tetragonal Sc₂PdSb₃ [P4̄m2, #115] / r²SCAN-L / calculated energy gap 0.0 eV
Ruddlesden–Popper Ba₃Hf₂S₇ [I4/mmm, #139] / B3LYP / calculated energy gap 1.9 eV
CaC4O4 [I41/amd], +0.8% uniaxial strain along [100] / DFT-HSE06 / calculated energy gap 5.5 eV
L12 VRh₃, +2.4% biaxial strain parallel to (111), zero out-of-plane strain / PBEsol+DMFT / calculated energy gap 0.0 eV
orthorhombic Pt₂FePd [Imm2, #44], using the Pt₂FeCo cell parameters / DFT-r2SCAN / calculated energy gap 0.0 eV
tetragonal MnCoFe₂ [P4/mmm, #123], +1.5% [001] uniaxial strain / MS0 / calculated energy gap 0.0 eV
trigonal Nb₄W₅ [P3̄m1, #164] / DFT-HSE06 / calculated energy gap 0.0 eV
cubic TiIr₂ [Fd3̄m, #227] / DFT-PBEsol / calculated energy gap 0.0 eV
trigonal Cs₂YScO₄ [P3̄m1, #164] / rSCAN / calculated energy gap 3.1 eV
rhombohedral Y₃Co₇Ni₂ [R3̄m, #166] / DFT-PBEsol / calculated energy gap 0.0 eV
monoclinic Cu₂MnSiS₃Se [Cm, #8], pressurized to 7.5 GPa / DFT-HSE06 / calculated energy gap 2.2 eV
trigonal Mg₆SeS₂Te₃ [P31m, #157], +1% biaxial strain parallel to (0001), zero out-of-plane strain / r²SCAN0 / calculated energy gap 3.5 eV
monoclinic Pb₂HgO₂Cl₂ [C2/m, #12], under biaxial strain of +2.4% in the (010) plane / SCAN / calculated energy gap 2.5 eV
K4CdCl6 [R-3c] / revM06 / calculated energy gap 6.9 eV
trigonal Al₂TeSe [P3m1, #156] / HSE06+D3 / calculated energy gap 1.8 eV
Nb5Ge3 [I4/mcm], +1% biaxial strain in the (100) plane / r²SCAN+D3(BJ)-ATM / calculated energy gap 0.0 eV; vs experimental value: unstrained Nb5Ge3 (I4/mcm): band gap = 0 eV (a metal, no gap)
monoclinic Mo₁₆AgAu [C2/m, #12], -0.8% [100] uniaxial strain / HSE12 / calculated energy gap 0.0 eV
trigonal NaFeAlH₆ [P312, #149], under biaxial strain of -1.5% in the (0001) plane / DFT-HSE06 / calculated energy gap 3.6 eV
monoclinic Ge₅Se₇ [C2/m, #12] / vdW-DF-cx / calculated energy gap 0.0 eV
Fe2CoGe [F-43m], +2% uniaxial strain along [001] / PBEsol+SOC / calculated energy gap 0.0 eV
magnesium chloride, two-dimensional crystal, under an in-plane biaxial strain of +1% / TASK (remark: doubtful: the result may have an error that comes from the set-up or the analysis) / calculated energy gap 8.9 eV
monoclinic C₆H₆O₄ [P2₁, #4], pressurized to 4 GPa / r²SCANh / calculated energy gap 4.1 eV
hexagonal diamond silicon [P6₃/mmc, #194] / LC-ωPBE / calculated energy gap 5.3 eV; vs experimental value: band gap = 1.2 eV (4-layer polytype, optical transmission)
TiNiSi-type MnCoGe, [100]–[001] shear strain: +3.38% / DFT (LDA) / calculated energy gap 0.0 eV